Simulation summary

TaP2BiO10 [Cm], at 8 GPa by r²SCAN => volume per atom 10.9 Å³ per atom
2H-MoSSe [P63mc, No. 186] by rev-vdW-DF2 => volume per atom 19.1 Å³ per atom
As2SSe2 [R-3m, No. 166] by r²SCAN+D3(BJ) => volume per atom 22.0 Å³ per atom
Ta3Mo5 [Imm2] by r²SCAN => volume per atom 16.4 Å³ per atom
Sr2Bi2O7 [C2/m, No. 12] by r²SCAN => volume per atom 19.5 Å³ per atom
Y2Pd2In [P4/mbm] by HSE06 => volume per atom 22.1 Å³ per atom
CO2-III [Cmce, No. 64], biaxial ε_∥ = +1.5%, (010) plane by r²SCAN+D3(BJ) => volume per atom 14.2 Å³ per atom; vs lab value: unstrained CO2 (Pa-3): volume = 14.82 Å³/atom (150 K, diffraction)
Ni4V2Ge5 [Ibam, No. 72] by PBEsol => volume per atom 13.4 Å³ per atom
NbCo2Ag [P4/mmm], P4/mmm order with 33% unlike pairs by r²SCAN => volume per atom 13.8 Å³ per atom
Ti2Ni4InGa [P4/mmm, No. 123] by PBEsol => volume per atom 13.2 Å³ per atom
Fe9Ge [C2/m, No. 12] by MACE-MPA-0 (machine-learned potential) => volume per atom 12.0 Å³ per atom
MgLa3N [Pmmm], -2% biaxial strain in the (010) plane by HSE12s => volume per atom 27.8 Å³ per atom
Pt3Te2 [R32] by PET-OMat-S (machine-learned potential) => volume per atom 21.7 Å³ per atom
Sr3Ge2O7 [I4/mmm], -1.5% uniaxial strain along [110] by MACE-MPA-0 (machine-learned potential) => volume per atom 12.5 Å³ per atom
GaB4AsSb4 [Cm, No. 8], biaxial ε_∥ = -3.6%, (001) plane by r²SCAN => volume per atom 18.1 Å³ per atom
TiV6Mn2 [C2/m, No. 12] by PET-OMat-S (machine-learned potential) => volume per atom 13.0 Å³ per atom